First-principles data

CoTe (cobalt monotelluride) [P6_3/mmc] was studied in DFT (PBEsol), where its volume per atom equals 16.7 Å³/atom.

CdInS2Br [C2/m] was studied in DFT (r2SCAN), where its volume per atom equals 24.4 Å³/atom.

BaCaHf2O6 [P4/mmm] was studied in DFT (PBEsol) (remark: doubtful), where its volume per atom equals 13.9 Å³/atom.

Ru2Ni3Zn [P4/mmm] was studied in MACE-MPA-0 (machine-learned potential), where its volume per atom equals 12.3 Å³/atom.

Within DFT (r2SCAN), AgIn [P-6m2] is found to have a volume per atom of 20.6 Å³/atom.

Within PET-OMAD-S (machine-learned potential), Ga4PSb3 [Pmm2] is found to have a volume per atom of 26.1 Å³/atom.

ZrMo2N3 [P6_322] (biaxial ε∥ = -1.2%, (11-20) plane) was studied in DFT (LDA), where its volume per atom equals 10.2 Å³/atom.

Sr2SnNbO6 [P4/mmm] was studied in DFT (PBE), where its volume per atom equals 13.9 Å³/atom.

SrLaFeTiO6 [F-43m] was studied in DFT (r2SCAN), where its volume per atom equals 12.0 Å³/atom.

Within DFT (PBEsol), MgZn3S4 [P3m1] (-1.2% uniaxial strain parallel to [0001]) is found to have a volume per atom of 19.9 Å³/atom.

Within PET-OMAD-S (machine-learned potential), Co3Sn3Si [Cm] (biaxial ε∥ = +1%, (001) plane) is found to have a volume per atom of 16.3 Å³/atom.

Within DFT (PBE), InGa2AlS6 [Cm] is found to have a volume per atom of 22.2 Å³/atom.

Within DFT (PBE), ZnF2 (zinc(II) fluoride) [Fm-3m] is found to have a volume per atom of 10.9 Å³/atom. In the lab, ZnF2 (P42/mnm) shows a volume of 11.55 Å³/atom (diffraction).

Within DFT (r2SCAN), Y2O3 (yttrium(III) oxide) [P4_2/nnm] is found to have a volume per atom of 15.0 Å³/atom. Measurements on Y2O3 (Ia-3) find a volume of 14.91 Å³/atom (diffraction).

Sr2ZrSnO6 [I4/m] (at 2.5 gigapascals) was studied in DFT (PBEsol), where its volume per atom equals 13.2 Å³/atom.

Ga2Al2PAs3 [Cm] (+1% uniaxial strain parallel to [100]) was studied in MACE-MPA-0 (machine-learned potential), where its volume per atom equals 22.9 Å³/atom.

Within MACE-MPA-0 (machine-learned potential), AgCuAl [Imm2] is found to have a volume per atom of 14.7 Å³/atom.

Within DFT (PBE), Re3MoO12 [Cmmm] is found to have a volume per atom of 13.6 Å³/atom.

Within DFT (r2SCAN), Zr2Fe [I4/mcm] is found to have a volume per atom of 18.6 Å³/atom. Measurements on it find a volume of 19.01 Å³/atom (diffraction).

Within DFT (r2SCAN), Ti6GaSb [P-6m2] (at 5 gigapascals) is found to have a volume per atom of 16.4 Å³/atom.

Ge2SeTe [R-3m] was studied in DFT (PBE), where its volume per atom equals 25.6 Å³/atom.

Within MACE-MPA-0 (machine-learned potential), SrTi2SnO6 [Fm-3m] is found to have a volume per atom of 12.3 Å³/atom.

Ti2CuAl [Pmmm] was studied in DFT (r2SCAN), where its volume per atom equals 15.0 Å³/atom.

Ti2HfCN2 [P3m1] (biaxial ε∥ = +2%, (0001) plane) was studied in DFT (PBE), where its volume per atom equals 10.9 Å³/atom.

corundum-type dimanganese trioxide [R-3c] was studied in DFT (PBE), where its volume per atom equals 10.1 Å³/atom. Experimentally, Mn2O3 (Ia-3) has a volume of 10.43 Å³/atom (diffraction).

KSnP [P6_3mc] was studied in DFT (r2SCAN), where its volume per atom equals 29.6 Å³/atom.

Within PET-OMAD-S+D3(BJ) (machine-learned potential), zinc blende cadmium(II) sulfide is found to have a volume per atom of 24.0 Å³/atom. Experimentally, CdS (F-43m) has a volume of 24.81 Å³/atom (diffraction).

Within DFT (PBE), Cr3Re3C [Fd-3m] is found to have a volume per atom of 12.1 Å³/atom.

Within DFT (LDA), Cd4SeTe3 [R-3m] is found to have a volume per atom of 25.1 Å³/atom.

Within DFT (PBE), MnSe2 (manganese diselenide) [Pa-3] (ferromagnetic) is found to have a volume per atom of 17.1 Å³/atom.

Cu2YGaS4 [I-4] was studied in DFT (PBEsol), where its volume per atom equals 20.5 Å³/atom.

Within DFT (PBE), MgIn2HfO6 [P-6m2] is found to have a volume per atom of 13.1 Å³/atom.